DFT results

With MACE-MPA-0 (machine-learned potential), we obtain for Y4In2O (I4/mmm) a Voigt–Reuss–Hill shear modulus of 29.56 GPa, an isotropic Young's modulus in the Voigt–Reuss–Hill (VRH) scheme of 75.89 GPa, a single-crystal elastic constant C11 of 113.4 GPa, a single-crystal elastic constant C12 of 45.64 GPa, a single-crystal elastic constant C13 of 33.75 GPa and a single-crystal elastic constant C33 of 82.64 GPa.
Calculations on SnGe4Se4Te (R3m) (under biaxial strain of -1.5% in the (0001) plane) with SevenNet-l3i5 (machine-learned potential) yield a strain energy per atom of 2.224 meV atom⁻¹ and an average in-plane normal stress (+ tensile, − compressive) of -0.919 GPa.
With HSE03, we obtain for Al2In3As4Sb (R3m) (fixed Ga3Al2As4Sb cell) a calculated minimum vertical band gap of 0.531 eV.
Calculations on IrDySi3 (I4mm) with HSE12s yield an average DOS within approximately ±0.2 eV of the Fermi level of 0.215 states/eV per atom, a spin polarization near the Fermi level of 0.82 % and a largest atomic spin magnetic moment of 5.050 μ_B. As measured, it has an ordered moment of 8.7 μB (for Dy, average moment, incommensurate modulated structure, 161Dy Mossbauer).
With LDA, we obtain for Zn4As2IBr (I-4) (under biaxial strain of -1.6% in the (100) plane) a strain energy per atom of 2.242 meV atom⁻¹ and an average in-plane normal stress (+ tensile, − compressive) of -0.901 GPa.
With PET-MAD-S 1.6 (machine-learned potential), we obtain for Mg3BN3 (P63/mmc) (+1.5% biaxial strain in the (0001) plane) an atomic volume of 12.7 Å3/atom. When unstrained Mg3BN3 (P63/mmc) is measured, the volume is 12.46 Å³/atom (diffraction).
Calculations on Ge2Si (Imm2) (under uniaxial strain of -3% in the [001] direction) with optB88-vdW yield a strain energy per atom of 6.048 meV atom⁻¹ and a tension-positive uniaxial stress of -2.748 GPa.
With r²SCAN, we obtain for Er3InO (Pm-3m) a total magnetic moment per atom of 1.58 μB per atom.
Calculations on Al2GaSb3 (P3m1) (P = 6 GPa) with r²SCAN yield a calculated bandgap of 1.22 eV.
Calculations on Ti2N2O (I4/mmm) with HSE yield a calculated bandgap of 1.71 eV.
Calculations on galena (PbS) with r²SCAN yield an a-axis length of 5.975 Å, a D_calc of 7.452 g/cc and a mean NN distance of 2.987 Å. In experiments on it, a = 5.929 Å (cubic) and the density is 7.61 g/cm³ (298 K).
With r²SCAN, we obtain for CdS (I4/m) (remark: without LO-TO splitting) a top zone-centre optical mode of 338 1/cm. Experiment gives CdS (F-43m) a highest zone-centre phonon of 246 cm⁻¹ (film, 4.1 nm, 100 K, in situ resonant Raman).